NaSr2Y2Ge2O8(AsO4) in I41/acd, Ga on Ge's site by r²SCAN, against HSE06's band edges -> acceptor transition level relative to the valence band maximum 1.72 eV, distance of the deepest charge transition level from the closer band edge 1.72 eV
sodium wolframate in Fddd by DFT (r2SCAN) -> volume 15.1 Å³/atom; vs experiment: Na2WO4 (Fd-3m): volume 13.59 Å³/atom (298 K, diffraction)
Pt1 Ru1 Sb1 Te3 in P2_1, (001) surface plane by r²SCAN+rVV10 -> specific surface energy 0.73 J/m²
Gd3SiO5N in Cmc21 by an estimate of Ce³⁺'s light (PBEsol ΔSCF and a learned potential's force constants) -> estimated Stokes shift for trivalent cerium 0.39 eV, estimated bandwidth of each component of the Ce³⁺ emission doublet at 300 K 258 meV
Be2SiC2 in P42/nmc by DD-r²SCANH -> computed electronic band gap 2.05 eV
WMo2Ni3Pd3 in Pmmn, (001) surface, no spin by DFT (r2SCAN) -> workfunction 4.99 eV
Li1 N3 Th2 in Immm, (013) surface plane by DFT (r2SCAN) -> specific surface energy 0.96 J/m²
Tb2ZnS4 in Pnma by DFT (r2SCAN) -> density 5.00 g/cc, energy relative to competing phases 23 meV/atom
O17 Ti9 in Cm by DFT (r2SCAN) -> formation energy from the elements -3.25 eV per atom
C3 Hf4 Tl2 in C2/m by DFT (r2SCAN) -> computed electronic band gap 0.00 eV
uranyl dichloride in Pnma by r²SCAN+rVV10 -> magnetization M 0.00 Bohr magnetons per atom
Mg2InTaO6 in R3 by DFT-PBEsol -> shear modulus of elasticity 79 GPa, E 205 GPa
KMg3AlGe3O10(OH)F in P1 by DFT (r2SCAN) -> computed E_g (direct) 3.56 eV
Ni11 O32 V8 in P-1 by r²SCAN+U -> formation energy from the elements -1.84 eV per atom
Ac1 Gd1 Lu1 N1 O3 in Pnma by DFT (r2SCAN) -> volume 14.8 Å³/atom
C3 Hf2 N2 Ti1 Zr2 in Cm by DFT (r2SCAN) -> formation energy from the elements -1.42 eV per atom